Q: What does HSE06 give for MgTl2SnTe4 (I-42m)?
A: The computed widest gap near the Fermi level is 1.117 eV and the computed gap between filled and empty levels is 1.117 eV.

Q: What does mBEEF give for S_Se in YSeO3F (P2_1/c) (on 1 of 4 sublattice sites)?
A: The computed widest gap near the Fermi level is 4.599 eV and the computed gap between filled and empty levels is 4.599 eV.

Task: estimate the HSE06 result for O_N (next to 2 Ga and 2 In) in InGa3N4 (Pmm2) (on 1 of 16 sublattice sites).
Answer: computed widest gap near the Fermi level 1.777 eV and computed gap between filled and empty levels 0.000 eV
As measured, In0.25Ga0.75N (alloy, wurtzite, P63mc) has a band gap of 2.71 eV (film, spectroscopic ellipsometry).

Task: estimate the DD-RSH-CAM result for Mg2C3 (Pnnm).
Answer: computed widest gap near the Fermi level 2.932 eV and computed gap between filled and empty levels 2.932 eV